DFT results

CdZn2STe2 (Cm, monoclinic), neutral sulfur vacancy, 36-atom supercell, referenced to the pure elements by PET-OMat-S (machine-learned potential) => formation enthalpy 2.7 eV
Sb4SeTe5 (C2/m, monoclinic) by PBEsol => mean atomic volume 31 Å³/atom
rubidium potassium tin oxide (RbKSn2O3) (R-3m, rhombohedral), at a (0001) biaxial strain of +1%, indices referred to the ordered structure's axes by PBEsol => a 6.156 Å, c-axis lattice parameter 14.34 Å
barium strontium zirconium oxide (Ba2SrZr3O9) (P4/mmm, tetragonal), lanthanum-for-barium substitution, substituted fraction x = 1/4 by PET-MAD-S 1.6+D3(BJ) (machine-learned potential) => substitutional energy 0.4 eV
Ga2AlAs2Sb (Imm2, orthorhombic), (100) surface, 6.3 Å thick by PBE => electron affinity (EA) 4.7 eV
TiVGeSi3 (C2, monoclinic), (100) surface, 8.3 Å thick by PBE => N(E) within ~0.2 eV of EF 0.634 states/eV per atom
W-Mo compound W6Mo (C2/m, monoclinic), (110) surface, 4.3 Å thick by PBEsol => surface energy γ 3.6 J m-2
cadmium telluride (CdTe) by LDA => mean atomic volume 33 Å³/atom; vs experiment: volume 34.01 Å³/atom (diffraction)
Cd2ZrO4 (I41/amd) by AM05 => calculated largest spacing between adjacent energy levels near the Fermi level 2.117 eV, calculated gap between the highest occupied and lowest unoccupied levels 2.117 eV
hexagonal zinc selenide, (11-20) surface, 6.0 Å thick by PBE0@PBE => calculated minimum direct band gap 4.062 eV; vs experiment: bulk ZnSe (wurtzite, P63mc): band gap 2.8 eV (0 K, direct)
Sn2GeSiO8 (Cmmm), neutral O vacancy (next to 1 Ge and 2 Sn), 24-atom cell, from the pure elements by PBEsol => formation enthalpy 3.9 eV
ilmenite-type zinc metagermanate (R-3, rhombohedral), indium-for-germanium substitution, substituted fraction x = 1/8 by PBEsol => net magnetic moment of the simulation cell (spin only) 1 Bohr magnetons, largest atomic spin magnetic moment 0.053 Bohr magnetons
monoclinic silver carbonate by r2SCAN => a 3.174 Å, unit cell dimension b 9.659 Å, c-axis lattice parameter 4.907 Å, ρ_calc 6.101 g/cm^3, average nearest-neighbor distance ⟨dNN⟩ 1.599 Å, lattice parameter β (conventional cell) 93.63 deg; vs experiment: a = 4.852, b = 9.553, c = 3.255 Å (diffraction structure refinement, on the paper's own axes), density 6077 kg/m³ (298 K)
Si5C2Ge3 (I-4m2, tetragonal), (100) surface, 7.2 Å thick by optB88-vdW => workfunction 4.8 eV
1T-hafnium diselenide (P-3m1, trigonal), arsenic-for-selenium substitution, substituted fraction x = 1/18 by MACE-MPA-0+D3(BJ) (machine-learned potential) => substitutional energy 2.0 eV
calcium ruthenium trioxide (CaRuO3) (Pnma, orthorhombic), (100) surface, 8.3 Å thick by PBE => N(E) within ~0.2 eV of EF 0.506 states/eV per atom, spin polarization P close to the Fermi level -26.29 %, largest atomic spin magnetic moment 1.244 Bohr magnetons
Fe-Co-Pt-Ni compound Fe4CoPt2Ni (Amm2, orthorhombic), gallium-for-platinum substitution (site 1 of 2), Ga doping level: 12.5% by PBEsol => N(E) within ~0.4 eV of EF 1.058 states/eV per atom, spin polarization P close to the Fermi level -29.59 %, net magnetic moment of the simulation cell (spin only) 51.41 Bohr magnetons, largest atomic spin magnetic moment 2.626 Bohr magnetons
Si3GeO8 (P3m1, trigonal) by rSCAN (remark: doubtful: it includes the strain energy of another functional's geometry) => enthalpy of mixing ΔH_mix from the P63/mmc end members SiO2 and GeO2 14.35 meV per atom
B27 titanium monosilicide, (001) surface, 7.4 Å thick by LDA (remark: doubtful: it includes the strain energy of another functional's geometry) => surface energy γ 2.8 J m-2
SiSSe (P3m1, trigonal), two-dimensional crystal, 3 ML by r²SCAN+rVV10 (remark: doubtful) => electron affinity (EA) 5.7 eV
calcium cadmium bromide (CaCdBr4) (P2/m, monoclinic), two-dimensional crystal, 3 ML by HSE06@PBE => calculated minimum direct band gap 4.370 eV
Hf2MoSiC4 (P3m1), Ta substituting for Hf (site 1 of 2), 1 in 8 by r2SCAN => N(E) within ~0.4 eV of EF 0.495 states/eV per atom
hcp nickel (P63/mmc, hexagonal), (0001) surface, 4.0 Å thick by vdW-DF-C09 => calculated band gap Eg 0.0 eV; vs experiment: bulk Ni (phase not stated): band gap 0 eV (a metal, no gap)
Al3In3Ga2P2As6 (Pm) by PBEsol => mean bond length at the In site for 4-fold coordination 2.583 Å, mean bond length at the Al site for 4-fold coordination 2.446 Å